Simulation summary

1. orthorhombic ZnCu [Pmma], in the AlCu lattice: PBE (remark: doubtful) avg. Fermi velocity vF 10.18 10⁵ m/s
2. tetragonal CuRh [P4/mmm]: r²SCAN DOS near EF (about ±0.4 eV) 1.390 states/eV per atom
3. tetragonal TiTaB2 [P4/mmm]: PBEsol crystal density 8.972 g/cm³, ⟨dNN⟩ 2.261 angstrom, lattice parameter a 3.201 angstrom, c lattice constant 4.523 angstrom, ⟨d⟩ from the B site to its 6 NNs 2.263 angstrom
4. cubic TiWTaAl [F-43m]: r²SCAN lowest optical phonon frequency at Γ (imaginary shown as negative) 140.4 cm⁻¹
5. L12 Ni3Sn [Pm-3m]: PBEsol DOS near EF (about ±0.2 eV) 0.700 states/eV per atom, avg. Fermi velocity vF 1.506 10⁵ m/s, Voigt–Reuss–Hill shear modulus 88.62 GPa, modulus of elasticity (Hill average) 230.0 GPa, elastic stiffness constant C11 275.2 GPa, elastic stiffness constant C12 146.4 GPa
6. rhombohedral Zr2TiB6 [R-3m]: PET-OMAD-S (machine-learned potential) ΔEf -1.07 eV atom⁻¹
7. hcp Y, (0001)-plane biaxial strain: +1%: AM05 DOS near EF (about ±0.2 eV) 1.909 states/eV per atom, avg. Fermi velocity vF 2.696 10⁵ m/s, total energy per atom referenced to zero strain 1.665 meV per atom, average in-plane stress (tensile positive) 0.883 GPa
8. cubic BAs [F-43m], +1.5% biaxial strain in the (001) plane: PBE+D3(BJ) calculated min. direct gap 3.077 eV; vs experiment: unstrained BAs (F-43m): smallest direct gap = 4.12 eV (298 K, ellipsometry)
9. MgAgBi [F-43m]: PET-OMAD-S (machine-learned potential) cell volume per atom 24.3 Å³ per atom
10. antifluorite Li2Se [Fm-3m], under 8 GPa: r²SCAN+SOC electron effective mass m* 0.35 m₀
11. CaSi2 [I4/mmm]: PBEsol DOS near EF (about ±0.2 eV) 0.406 states/eV per atom, avg. Fermi velocity vF 6.783 10⁵ m/s
12. HfTiC2 [P4/mmm]: PET-OMat-S (machine-learned potential) lowest optical phonon frequency at Γ (imaginary shown as negative) 213.4 cm⁻¹
13. B2 MoW [Pm-3m]: WC DOS near EF (about ±0.4 eV) 0.541 states/eV per atom
14. ZnO, under 6 GPa: HSE06@PBE calculated electronic band gap 2.66 eV; vs experiment: ZnO (P63mc) at ambient pressure: band gap = 3.37 eV (powder, 10 K, photoluminescence)
15. cubic SrRh2 [Fd-3m]: PBE cell volume per atom 19.6 Å³ per atom
16. tetragonal In2AlNAs2 [I-4m2]: PBEsol cell volume per atom 21.7 Å³ per atom